r2SCAN meta-GGA predicts that the Sc3SiTe2 (131) surface [C2/m] (remark: on (131), N next to Sc, H to Sc and Si) has a r2SCAN activation energy for dissociation of adsorbed NH3 of 1.11 eV, a r²SCAN co-adsorption energy of adjacent NH3 fragments of -0.61 eV and a transition-state energy E_TS for dissociative adsorption of NH3 (r²SCAN) of -0.013 eV.
r2SCAN meta-GGA gives In2GeS [I-42d] a total magnetic moment per atom of 0.00 Bohr magnetons per atom.
In the lab, CoAl2O4 (Fd-3m) shows a band gap of 3.9 eV (powder, nanostructure, diffuse reflectance). r2SCAN meta-GGA predicts that the cobalt aluminum oxide CoAl2O4 [Fd-3m] has a calculated electronic band gap of 2.30 eV.
r2SCAN meta-GGA gives TaCuGa2 intermetallic [I4/mmm] a theoretical density of 10.58 g/cc, a decomposition energy (negative if stable) of 296 meV per atom, a cohesive energy of the solid of 4.33 eV/atom and a DOS at E_F of 0.75 per eV per atom.
When SnSb2Te4 (R-3m) is measured, the density is 6.493 g/cm³ (trigonal, calculated from lattice parameters). rev-vdW-DF2 predicts that SnSb2Te4 [R-3m] has a theoretical density of 6.35 g/cc and a decomposition energy (negative if stable) of 1 meV per atom.
r2SCAN with spin-orbit coupling predicts that Cd4TeSe3 [I-42m] has a valley splitting at the valence band maximum (r2SCAN) of 0.000 meV.
r2SCAN meta-GGA predicts that Hf2Ti2N3 [C2/m] has a degree of elongation of the equilibrium particle shape of 1.09, a flatness of the crystal's equilibrium form of 1.04, a Wulff area ratio A_{hkl}/A_total for the dominant form of 66 %, a weighted surface energy γ̄ (Wulff shape) of 1.80 J/m^2, a formation energy E_f of 5 nm NPs of -1.550 eV/atom and an ECS sphericity of 0.83.
r2SCAN meta-GGA gives Hf7Ti16IrO48 [P1] (remark: the magnetic order is undecided) a total magnetic moment per atom of 0.01 Bohr magnetons per atom.
G₀W₀@r2SCAN, before the exciton predicts that tetragonal garnet CaGeO3 has a calculated fundamental gap from G0W0 without electron–hole interaction of 5.55 eV.
r2SCAN meta-GGA predicts that Zr2FeCo3 intermetallic [R-3m] has a total magnetic moment per atom of 0.87 Bohr magnetons per atom.
r2SCAN meta-GGA predicts that the (011) surface of Ca3Pd4As4 [Immm] has a work function of 2.81 eV.
r2SCAN+rVV10 gives the silver hafnium telluride Ag2HfTe3 [C2/m] a theoretical density of 7.82 g/cc, a decomposition energy (negative if stable) of 23 meV per atom and a cohesive energy of the solid of 3.93 eV/atom.